First-principles data

When ClCs₂F₃Pd (space group Amm2) is calculated with vdW-DF2, the cell volume per atom is 27 Å³/atom.
When MoSi₂W₃ (space group Fmm2) is calculated with PBEsol, the cell volume per atom is 14 Å³/atom.
When Cd₃MgSr₂ (space group Cm) is calculated with r²SCAN (remark: doubtful: two programs disagree under PBEsol), the cell volume per atom is 30 Å³/atom.
We ran PET-OMAD-S (machine-learned potential) on alpha-cristobalite germanium(IV) oxide (uniaxially strained by +2% along [100]) and found that its cell volume per atom is 15 Å³/atom. In experiments on unstrained GeO2 (P42/mnm), the volume is 9.26 Å³/atom (diffraction).
We ran GFN1-xTB (tight binding) on NbWSe4 (space group Cm) and found that its cell volume per atom is 18 Å³/atom.
When scheelite-type calcium wolframate is calculated with PBEsol, the cell volume per atom is 13 Å³/atom. In experiments on it, the volume is 13.04 Å³/atom (298 K, diffraction).
We ran PBEsol on AuBa₂Pd₄Sb₃ (space group P4̄m2) and found that its cell volume per atom is 23 Å³/atom.
When CrGa₂O₈Te (space group Cmmm) is calculated with r²SCAN, the cell volume per atom is 10 Å³/atom.
We ran BEEF-vdW on Bi₄SiTe₇ (space group P3̄m1) and found that its cell volume per atom is 35 Å³/atom.
We ran SevenNet-l3i5 (machine-learned potential) on C49 zirconium disilicide (pressure: 15 GPa) and found that its cell volume per atom is 15 Å³/atom. When ZrSi2 (Cmcm) at ambient pressure is measured, the volume is 16.79 Å³/atom (diffraction).
We ran HSE06+D3 on C₆H₆N₂O₄S (space group Cc) and found that its cell volume per atom is 10 Å³/atom. Experiment gives C6H6N2O4S (Cc) a volume of 10.65 Å³/atom (291 K, diffraction).
We ran MS2 on C₂SiTa (space group Pmm2) and found that its cell volume per atom is 11 Å³/atom.
When Sc₈Se₃Si₄Te (space group R3̄m) is calculated with r2SCAN+SOC, the cell volume per atom is 21 Å³/atom.
We ran r²SCAN on Pb₅SSe₂Te₂ (space group R3̄m) (R3̄m configuration, 14% heteroatomic pairs) and found that its cell volume per atom is 31 Å³/atom.
When In₄LiY₅ (space group P4/mmm) (pressure: 3 GPa) is calculated with r²SCAN, the cell volume per atom is 25 Å³/atom.
We ran MACE-MPA-0+D3(BJ) (machine-learned potential) on C4H4N8O2 (space group P21/c) (+1.2% uniaxial strain along [001]) and found that its cell volume per atom is 11 Å³/atom. Measurements on unstrained C4H4N8O2 (P21/c) find a volume of 10.03 Å³/atom (153 K, diffraction).